cubic LaPt4Ag (space group F-43m)
functional: N12-SX
calculated energy band gap: 0.00 eV

ZrTe2Cl2 (space group C2/m)
functional: rVV10
calculated energy band gap: 0.00 eV

rock-salt ZrC (space group Fm-3m)
functional: MS0
calculated energy band gap: 0.00 eV

AgGeTaO5 (space group C2/c)
functional: DFT-PBEsol
calculated energy band gap: 2.05 eV

tetragonal BaGa3Al4 (space group P4/mmm)
functional: DFT-PBEsol
calculated energy band gap: 0.00 eV

monoclinic Nb2SO3 (space group Pm)
functional: HSE06+D3(BJ)
remark: doubtful
calculated energy band gap: 0.51 eV

monoclinic VSn2I6 (space group C2/m)
functional: hybrid DFT (HSE06)
calculated energy band gap: 2.32 eV

ZB InP, +2.4% strain along the [110] axis, no transverse cell relaxation
functional: WC
calculated energy band gap: 0.27 eV
expt.: unstrained InP (zincblende, F-43m): band gap = 1.34 eV (300 K, direct)

orthorhombic La4Cu2LiZnSi4 (space group Imm2)
functional: BEEF-vdW
calculated energy band gap: 0.00 eV

MgZn3O4 (space group Cmmm), -2.4% uniaxial strain along [100]
functional: hybrid DFT (HSE06)
calculated energy band gap: 3.17 eV
expt.: MgZn3O4 (alloy, P63mc): band gap = 3.83 eV (film, optical absorption)

monoclinic Sc2Si2Se7 (space group C2/m)
functional: hybrid DFT (HSE06)
calculated energy band gap: 1.15 eV

MgCdZn2TeSe3 (space group Cm)
functional: DD-r2SCANH
calculated energy band gap: 2.63 eV

tetragonal Zr4MgSn (space group I422)
functional: mBEEF
calculated energy band gap: 0.00 eV

orthorhombic Cu2Au (space group Immm), with the lattice vectors of Pd2Au
functional: HSE12s
calculated energy band gap: 0.00 eV

cubic LuAl (space group Pm-3m), +1.6% strain along the [001] axis, no transverse cell relaxation
functional: hybrid DFT (HSE06)
calculated energy band gap: 0.00 eV

tetragonal GaAl3N4 (space group P-4m2), biaxially strained by -1.2% in the (001) plane
functional: hybrid DFT (HSE06)
calculated energy band gap: 4.40 eV
expt.: Al0.75Ga0.25N (alloy, wurtzite, P63mc): band gap = 5.25 eV (film, 300 K, deep-UV photoluminescence)

tetragonal HfTaSi2 (space group P4/mmm)
functional: HSE12
calculated energy band gap: 0.00 eV

Pt5InGa (space group P4/mmm)
functional: hybrid DFT (HSE06)
calculated energy band gap: 0.00 eV

tetragonal CaCdF4 (space group I4_1/amd)
functional: DSH
calculated energy band gap: 9.88 eV

monoclinic In3Ga2P2Sb3 (space group C2), biaxially strained by -1.6% in the (010) plane
functional: evGW@r2SCAN
calculated energy band gap: 0.95 eV

trigonal Pb2SnSTe2 (space group P3m1), at a pressure of 3 GPa
functional: hybrid DFT (HSE06)
calculated energy band gap: 0.58 eV

monoclinic In2GaAlP4 (space group Cm)
functional: hybrid DFT (HSE06)
calculated energy band gap: 1.95 eV
expt.: Al0.25Ga0.25In0.5P (alloy, F-43m): band gap = 2.25 eV (disordered alloy, at direct-indirect crossover composition)

tetragonal CaCu2SiS4 (space group I-42m)
functional: QSGW
calculated energy band gap: 3.61 eV

CdPt5P (space group P4/mmm), on the lattice of MgPt5P
functional: HSEsol
calculated energy band gap: 0.00 eV

SbInO3 (space group R3c)
functional: hybrid DFT (HSE06)
calculated energy band gap: 4.10 eV

rhombohedral TeSe2 (space group R-3m), under uniaxial strain of +1% in the [1-100] direction
functional: HSE06+D3
calculated energy band gap: 0.44 eV

trigonal In2Ga2PSb3 (space group P3m1), with the lattice vectors of In2Ga2AsSb3
functional: DFT-PBEsol
calculated energy band gap: 0.00 eV

trigonal CdMg7S5Se3 (space group P3m1)
functional: sX-LDA
calculated energy band gap: 2.83 eV

tetragonal FeNi4 (space group I4/m)
functional: PBEsol+SOC
calculated energy band gap: 0.00 eV

tetragonal ZrTiPt2Si2 (space group P-4m2), biaxially strained by -2.4% in the (100) plane
functional: B1WC
calculated energy band gap: 1.79 eV

ZnCdSe2 (space group Cm)
functional: hybrid DFT (HSE06)
calculated energy band gap: 1.82 eV
expt.: ZnCdSe2 (alloy, F-43m): band gap = 2.1 eV (experimental value quoted from Adachi's 2009 compilation)

orthorhombic LaCoC2 (space group Amm2)
functional: hybrid DFT (HSE06)
calculated energy band gap: 0.00 eV